Crystal; Space group; Case; expt.; Theory; Remark; Atomic volume [Å³ per atom]
tetragonal calcium zirconate; P4/mbm, No. 127; -; CaZrO3 (Pm-3m): volume 12.99 Å³/atom (diffraction); LDA; -; 12.6
monoclinic ordered Ta₀.₂Nb₀.₈Ru; P2/m, No. 10; +1.6% uniaxial strain along [001]; -; r²SCAN; -; 15.9
monoclinic ordered K₂Na₀.₅Li₀.₅BP₂; Cm, No. 8; -; -; PBEsol+D3; -; 24.7
tetragonal Bi₃PtRh₄La₂; P-4m2, No. 115; -; -; r²SCAN; -; 22.2
Sb2SSeTe; C2/m; -; -; PET-OMat-S+D3(BJ) (machine-learned potential); -; 27.5
monoclinic C₁₀H₈N₂; P2₁/c, No. 14; +3% uniaxial strain along [001]; unstrained C10H8N2 (P21/c): volume 10.67 Å³/atom (100 K, diffraction); r2SCAN+D3(BJ); -; 10.2
C4H9NO4Se; Pc; -; -; r2SCAN+D3(BJ); -; 9.7
tetragonal Pt₃BaB; P4mm, No. 99; -; -; TM; -; 17.1
Th3P4-type U₃Sb₄; -; +2.4% biaxial strain in the (111) plane; unstrained U3Sb4 (I-43d): volume 26.87 Å³/atom (diffraction); GGA-PBEsol; -; 26.3
orthorhombic TlOBr; Pmmn, No. 59; -; -; PET-OMAD-S+D3(BJ) (machine-learned potential); -; 21.8
monoclinic Al₃Ir₇; C2/m, No. 12; -1% biaxial strain in the (010) plane; -; GGA-PBEsol; -; 13.7
tetragonal ReCs₃O₄; I-42m, No. 121; -; -; MACE-MPA-0+D3(BJ) (machine-learned potential); doubtful: it relaxed to a cell whose proportions differ from the given one's by over 8%; 23.6